Calculated properties

| crystal | space group | case | functional | remark | result | measured |
|---|---|---|---|---|---|---|
| FePtNi2 | Pmmm | +1.6% biaxial strain in the (001) plane | DFT-PBEsol | - | density of states within about 0.2 eV of the Fermi level 1.162 states/eV per atom; mean Fermi velocity 2.485 10⁵ m/s; spin polarisation near the Fermi level -59.24 %; largest spin moment on one atom 2.849 μB; energy relative to the unstrained cell 6.579 meV/atom; mean in-plane stress, positive in tension 5.347 GPa | - |
| NbSbBr | P3m1, no. 156 | -0.5% isotropic strain within the (0001) plane | AM05 | - | density of states within about 0.2 eV of the Fermi level 0.622 states/eV per atom; mean Fermi velocity 3.783 10⁵ m/s | - |
| ThOs2B2 | Fddd | +1% biaxial strain in the (010) plane | DFT-r2SCAN | - | density of states within about 0.2 eV of the Fermi level 0.279 states/eV per atom; energy relative to the unstrained cell 3.595 meV/atom; mean in-plane stress, positive in tension 3.761 GPa | - |
| PbFe2SnO6 | P4/mmm | - | DFT (LDA) | - | density of states within about 0.2 eV of the Fermi level 0.527 states/eV per atom; spin polarisation near the Fermi level -21.52 %; largest spin moment on one atom 2.010 μB | - |
| AlIn3N2As2 | Pm, no. 6 | -0.75% uniaxial strain parallel to [100] | PBE+D3(BJ) | - | density of states within about 0.2 eV of the Fermi level 0.135 states/eV per atom; energy relative to the unstrained cell 0.128 meV/atom; uniaxial stress, positive in tension -0.293 GPa | - |
| Pt3RuGe2Si2 | Pm, no. 6 | - | DFT-PBEsol | - | density of states within about 0.2 eV of the Fermi level 0.221 states/eV per atom | - |
| Ba2Hf2P3Br3 | P-6m2 | on the lattice of Ba2Hf2P3Cl3 | DFT (LDA) | - | density of states within about 0.2 eV of the Fermi level 0.276 states/eV per atom | - |
| Au3Ag2In2Sn3 | Pm | at 6 GPa | MS2 | - | density of states within about 0.2 eV of the Fermi level 0.352 states/eV per atom | - |
| FeCo2NiB2 | Cm, no. 8 | - | DFT-r2SCAN | - | density of states within about 0.2 eV of the Fermi level 0.680 states/eV per atom; spin polarisation near the Fermi level -66.81 %; largest spin moment on one atom 2.461 μB | - |
| ZrCrN2 | P-6m2, no. 187 | lattice fixed to that of ZrWN2 | DFT-PBEsol | - | density of states within about 0.2 eV of the Fermi level 0.553 states/eV per atom; mean Fermi velocity 3.651 10⁵ m/s; spin polarisation near the Fermi level 26.46 %; largest spin moment on one atom 2.639 μB | - |
| Ba2FeNbO6 | P4/mmm, no. 123 | (110) in-plane biaxial strain of -3%, no out-of-plane cell relaxation | DFT-PBEsol | not the ground state | density of states within about 0.2 eV of the Fermi level 0.259 states/eV per atom; spin polarisation near the Fermi level -37.42 %; largest spin moment on one atom 2.979 μB; energy relative to the unstrained cell 25.80 meV/atom; mean in-plane stress, positive in tension -10.71 GPa | - |
| MoSn2S6 | C2/m, no. 12 | -1% uniaxial strain parallel to [100] | optB88-vdW | - | density of states within about 0.2 eV of the Fermi level 0.458 states/eV per atom; spin polarisation near the Fermi level 41.64 %; largest spin moment on one atom 0.524 μB | - |
| FePd | Pm-3m, no. 221 | - | DFT-PBEsol | not the ground state | density of states within about 0.2 eV of the Fermi level 1.466 states/eV per atom; mean Fermi velocity 2.792 10⁵ m/s; spin polarisation near the Fermi level -83.16 %; largest spin moment on one atom 3.000 μB | FePd (P4/mmm): ordered moment 2.9 μB (for Fe, neutron diffraction) |
| HfPtSe4 | P-3m1, no. 164 | -2.25% isotropic strain within the (0001) plane | rev-vdW-DF2 | - | density of states within about 0.2 eV of the Fermi level 0.110 states/eV per atom; energy relative to the unstrained cell 11.74 meV/atom; mean in-plane stress, positive in tension -3.623 GPa | - |
| TiTa | R-3m, no. 166 | - | SCAN | - | density of states within about 0.2 eV of the Fermi level 1.412 states/eV per atom; mean Fermi velocity 4.364 10⁵ m/s | - |
| 1T-PtTe2 | - | -2% isotropic strain within the (10-10) plane | r2SCAN+rVV10 | - | density of states within about 0.2 eV of the Fermi level 0.398 states/eV per atom | - |
| Nb2W2Mo | I4/mmm | +4.5% biaxial strain in the (001) plane | SCAN | - | density of states within about 0.2 eV of the Fermi level 0.602 states/eV per atom; energy relative to the unstrained cell 91.14 meV/atom; mean in-plane stress, positive in tension 18.63 GPa | - |
| FeO | P42/mmc, no. 131 | - | DFT-PBEsol | not the ground state | density of states within about 0.2 eV of the Fermi level 0.956 states/eV per atom; spin polarisation near the Fermi level -64.92 %; largest spin moment on one atom 2.068 μB | FeO (Fm-3m): ordered moment 4.03 μB (for Fe, for the composition Fe₀.₉₉O, at 8 K, by neutron diffraction, on a powder) |
| Cr2SeTe | P4mm, no. 99 | uniaxial [100] strain of +2.4%, laterally clamped | DFT-PBEsol | - | density of states within about 0.2 eV of the Fermi level 0.751 states/eV per atom; mean Fermi velocity 2.306 10⁵ m/s; spin polarisation near the Fermi level 63.63 %; largest spin moment on one atom 0.401 μB | - |
| HfNb | R-3m, no. 166 | - | PW91 | - | density of states within about 0.2 eV of the Fermi level 1.490 states/eV per atom; mean Fermi velocity 4.727 10⁵ m/s | - |
| MnNiP | P-62m, no. 189 | (10-10) in-plane biaxial strain of +2.4%, no out-of-plane cell relaxation | DFT (LDA) | - | density of states within about 0.2 eV of the Fermi level 0.680 states/eV per atom; spin polarisation near the Fermi level -39.34 %; largest spin moment on one atom 2.701 μB | - |
| LaMnZn2 | P4/mmm, no. 123 | - | SCAN | - | density of states within about 0.2 eV of the Fermi level 0.669 states/eV per atom; spin polarisation near the Fermi level -9.62 %; largest spin moment on one atom 3.869 μB | - |
| CoCu3 | Cmmm, no. 65 | - | DFT-PBE | - | density of states within about 0.2 eV of the Fermi level 0.681 states/eV per atom; mean Fermi velocity 3.441 10⁵ m/s; spin polarisation near the Fermi level -48.66 %; largest spin moment on one atom 1.332 μB | - |
| LuCo3P2 | P6/mmm, no. 191 | - | DFT (LDA) | - | density of states within about 0.2 eV of the Fermi level 0.677 states/eV per atom; largest spin moment on one atom 0.000 μB | - |
| Co3Sn3Si | Cm, no. 8 | +2% isotropic strain within the (001) plane | DFT-PBEsol | - | density of states within about 0.2 eV of the Fermi level 0.622 states/eV per atom; energy relative to the unstrained cell 6.262 meV/atom; mean in-plane stress, positive in tension 2.951 GPa | - |
| Cu3In | Pm-3m | on the lattice of Ag3In | PBE+SOC | - | density of states within about 0.2 eV of the Fermi level 0.363 states/eV per atom; mean Fermi velocity 10.48 10⁵ m/s | - |
| Nb3N2 | R-3m, no. 166 | (0001) in-plane biaxial strain of +3%, no out-of-plane cell relaxation | DFT-PBE | - | density of states within about 0.2 eV of the Fermi level 0.519 states/eV per atom; energy relative to the unstrained cell 38.24 meV/atom; mean in-plane stress, positive in tension 15.40 GPa | - |
| CoNi2Ge6 | I4/mmm, no. 139 | - | DFT-PBEsol | - | density of states within about 0.2 eV of the Fermi level 0.401 states/eV per atom | - |
| KCo2As2 | I4/mmm | - | DFT-PBEsol | - | density of states within about 0.2 eV of the Fermi level 0.445 states/eV per atom | - |
| Sr2CuCl4I2 | I4/mmm, no. 139 | under 3 GPa | DFT (LDA) | - | density of states within about 0.2 eV of the Fermi level 0.300 states/eV per atom | - |
| AuMg4As3 | P-6m2, no. 187 | - | DFT-PBEsol | - | density of states within about 0.2 eV of the Fermi level 0.301 states/eV per atom | - |
| Lu2FeCoC2 | Pmmm, no. 47 | +2.4% isotropic strain within the (100) plane | DFT-PBEsol | doubtful: the average over energy may be far from the value at the Fermi level itself, and can even change the other way | density of states within about 0.2 eV of the Fermi level 0.656 states/eV per atom | - |